{"formula": "cubic Co2ZnC", "sg": "No. 225", "xc": "DFT-PBEsol", "density of states within about 0.2 eV of the Fermi energy [states/eV per atom]": 0.747, "mean magnitude of the group velocity on the Fermi surface [10⁵ m/s]": 1.970}
{"formula": "B8 FeO", "sg": "P63/mmc", "case": "+4.5% uniaxial strain along [11-20], other dimensions held", "xc": "DFT-PBE", "density of states within about 0.2 eV of the Fermi energy [states/eV per atom]": 0.853, "mean magnitude of the group velocity on the Fermi surface [10⁵ m/s]": 1.851, "maximum site-projected spin moment [μB]": 3.231, "strain energy [meV/atom]": 12.29, "tension-positive uniaxial stress [GPa]": 8.767, "experiment": "FeO (Fm-3m): ordered moment 4.03 μB (for Fe, for the composition Fe₀.₉₉O, at 8 K, by neutron diffraction, on a powder)"}
{"formula": "osbornite (TiN)", "xc": "DFT-PBEsol", "density of states within about 0.2 eV of the Fermi energy [states/eV per atom]": 0.403, "mean magnitude of the group velocity on the Fermi surface [10⁵ m/s]": 7.315}
{"formula": "tetragonal RhPtAl2", "sg": "No. 123", "xc": "r2SCAN+rVV10", "density of states within about 0.2 eV of the Fermi energy [states/eV per atom]": 0.383, "mean magnitude of the group velocity on the Fermi surface [10⁵ m/s]": 6.095}
{"formula": "TiHf2CN2", "sg": "P-3m1", "xc": "vdW-DF-cx", "density of states within about 0.2 eV of the Fermi energy [states/eV per atom]": 0.329}
{"formula": "hexagonal Ti6GaSb", "sg": "No. 187", "case": "under 5 GPa", "xc": "DFT (LDA)", "density of states within about 0.2 eV of the Fermi energy [states/eV per atom]": 0.989}
{"formula": "trigonal Ba2TiNbS6", "sg": "No. 164", "xc": "DFT (LDA)", "density of states within about 0.2 eV of the Fermi energy [states/eV per atom]": 0.113}
{"formula": "cubic PtGa2", "sg": "No. 225", "case": "at the lattice parameters of PtSn2", "xc": "DFT-PBE", "density of states within about 0.2 eV of the Fermi energy [states/eV per atom]": 0.446, "mean magnitude of the group velocity on the Fermi surface [10⁵ m/s]": 7.854, "shear modulus (VRH average) [GPa]": 9.91, "E_VRH [GPa]": 23.49, "single-crystal elastic constant C11 [GPa]": 34.71, "single-crystal elastic constant C12 [GPa]": 1.32}